- Cu5Fe3 (P2/m): hybrid DFT (HSE06) electronic density of states near the Fermi level (within about 0.4 eV) 0.317 states/eV per atom, max. atomic spin moment m_s 3.369 Bohr magnetons
- Al2MgGeO6 (P-3m1): rev-vdW-DF2 reflectivity at 589 nm 9.216 %, real part of the complex refractive index at 589 nm 1.869, optical constant k at λ = 589 nm 0.058, real part of the complex refractive index at 193 nm 2.067, optical constant k at λ = 193 nm 0.286
- BeLi2SiTe4 (P1), +4.5% biaxial strain in the (001) plane: DFT-PBEsol (remark: doubtful) electron effective mass m* 0.42 m₀
- GaCr2 (I4/mcm): DFT-PBEsol reflectivity at 589 nm 61.12 %, real part of the complex refractive index at 193 nm 2.155, optical constant k at λ = 193 nm 2.239
- AlIn4P3Sb2 (Imm2): MACE-MPA-0 (machine-learned potential) volume per atom 28.7 A^3/atom
- Bi2RuKO6 (R3): hybrid DFT (HSE06) max. atomic spin moment m_s 2.054 Bohr magnetons
- MoNbBa2O6 (Fm-3m): MACE-MPA-0 (machine-learned potential) (remark: not the ground state) polycrystalline shear modulus in the Voigt-Reuss-Hill approximation 69.63 GPa, modulus of elasticity (Hill average) 179.9 GPa, single-crystal elastic constant C11 255.0 GPa, single-crystal elastic constant C12 88.78 GPa, single-crystal elastic constant C44 61.85 GPa, ν_VRH 0.292
- BaCa2AlO4F (I4/mcm): DFT-PBEsol E_f -3.22 eV/atom
- CdClI (P21/m), +1.2% uniaxial strain along [001]: HSE06+D3 electron effective mass m* 0.32 m₀
- Co5V4Mg (P4/mmm): DFT (r2SCAN) volume per atom 12.4 A^3/atom
- C2H8CdI2N4Se2 (P21/c), on the lattice of C2H8CdI2N4S2: DD-RSH-CAM calculated smallest direct gap 5.188 eV
- lanthanum fluoroselenide (P63/mmc), -1% biaxial strain in the (0001) plane: HSE06@PBE calculated electronic band gap 2.82 eV; vs observed: unstrained LaSeF (P63/mmc): band gap 2.81 eV (powder, diffuse reflectance)
- SnFe3U2 (P63/mmc): BEEF-vdW (remark: doubtful) electronic density of states near the Fermi level (within about 0.4 eV) 1.676 states/eV per atom, spin polarization ratio near the Fermi energy -34.55 %, max. atomic spin moment m_s 1.539 Bohr magnetons
- Ni3PtFe2Co4 (P4mm): MACE-MPA-0 (machine-learned potential) (remark: doubtful: it relaxed to a cell whose proportions differ from the given one's by over 8%) volume per atom 11.8 A^3/atom
- Co4Ba4SiGe3 (I4mm), +0.5% biaxial strain in the (001) plane: DFT (r2SCAN) volume per atom 27.1 A^3/atom
- CuAgS6 (C2/m): r2SCAN+rVV10 volume per atom 20.9 A^3/atom
- C6H5NS3 (P21/m), at 1 GPa: rVV10 electron effective mass m* 1.46 m₀
- Au2AlFeO4 (R-3m): DFT-PBEsol (remark: doubtful) E_f -1.38 eV/atom
- C6Br3F3 (C2/c): r2SCAN+D3(BJ) volume per atom 16.8 A^3/atom
- Zn2Ni4IrCoC2 (I4/mmm): PET-OMat-S (machine-learned potential) (remark: without LO-TO splitting) highest Γ-point phonon frequency 844 cm⁻¹
- ZnHg2MgTe4 (R3m), R3m order with 10% unlike pairs: mBEEF (remark: doubtful: it includes the strain energy of another functional's geometry) energy relative to the R3m ordering with 40% unlike pairs -2.821 meV atom⁻¹
- CClN (Pmmn), at 1.5 GPa: mBEEF (remark: doubtful) m_h* (harmonic average over directions) 3.643 m₀
- ZnMn3SeTe3 (P3m1): PET-OMat-S (machine-learned potential) incompressibility 39 GPa
- dialuminium titanium pentaoxide (Pnnm): WC (remark: doubtful) m_h* (harmonic average over directions) 3.917 m₀